Calculated properties

Compound	Symmetry	System	lab value	Theory	Remark	Average volume per atom [A^3/atom]
ordered Sc0.5In0.5N	P4/mmm	under uniaxial strain of -1% in the [110] direction	-	LAK	-	12
Cd2PF	R-3m	pressure: 2.5 GPa	-	PET-OMat-S (machine-learned potential)	-	17
HfF2I2	Cmmm	pressure: 1 GPa	-	PET-OMAD-S+D3(BJ) (machine-learned potential)	-	28
CsTlBr3	Pm-3m	under uniaxial strain of -1.5% in the [110] direction	-	PET-OMAD-S (machine-learned potential)	-	37
YLuAl2O6	P-3m1	biaxially strained by -2.4% in the (0001) plane	-	GGA-PBEsol	-	11
alpha-Ga2O3	-	biaxially strained by -1% in the (0001) plane	unstrained Ga2O3 (C2/m): volume = 10.44 Å³/atom (273 K, diffraction)	GGA-PBE	-	10
Li3FeN2	Ibam	-	-	GGA-PBEsol	-	9
BiRuFe2O6	R3	-	-	PET-OMat-S (machine-learned potential)	not the ground state	12
ordered Hf0.5Zr0.5N	P4mm	-	-	PET-OMat-S (machine-learned potential)	-	12
cubic ZnSe	-	-	volume = 22.76 Å³/atom (diffraction)	GGA-PBE	-	24
CsCu2Br3	Cmcm	biaxially strained by -2.4% in the (001) plane	unstrained CsCu2Br3 (Cmcm): volume = 29.52 Å³/atom (diffraction)	GGA-PBE	-	32
cubic CdS	F-43m	-	volume = 24.81 Å³/atom (diffraction)	GGA-PBEsol	-	25
Zn3InGaO6	R3m	biaxially strained by +3.6% in the (0001) plane	-	GGA-PBEsol	-	12
ordered ZnSe0.5Te0.5	P-4m2	-	-	GGA-PBE	-	27
NaO3Cl	P21/m	-	NaO3Cl (P21/c): volume = 14.67 Å³/atom (diffraction)	SevenNet-l3i5 (machine-learned potential)	doubtful: it relaxed to a cell whose proportions differ from the given one's by over 8%	15
YGaAl2N4	P-42m	under uniaxial strain of -0.5% in the [001] direction	-	PET-OMAD-S (machine-learned potential)	-	12
rock-salt KF	-	-	volume = 19.11 Å³/atom (diffraction)	GGA-PBE	-	20
TaZr2CN2	P3m1	pressure: 6 GPa	-	PET-OMat-S (machine-learned potential)	-	12
TaHf2NbC4	Pmmm	-	-	r²SCAN	-	13
NbSe2	I41/a	-	NbSe2 (P-6m2): volume = 21.56 Å³/atom (diffraction)	MACE-MPA-0 (machine-learned potential)	doubtful	24
ordered Si0.5Sn0.5	P63/mmc	-	-	GFN1-xTB (tight binding)	doubtful: it relaxed to a cell whose proportions differ from the given one's by over 8%	19
rock-salt YBi	-	-	-	GGA-PBE	-	32
CoFe	Imma	-	CoFe (Pm-3m): volume = 11.66 Å³/atom (diffraction)	MACE-MPA-0 (machine-learned potential)	-	12
Mo7CrN8	Pmm2	-	-	MACE-MPA-0 (machine-learned potential)	-	10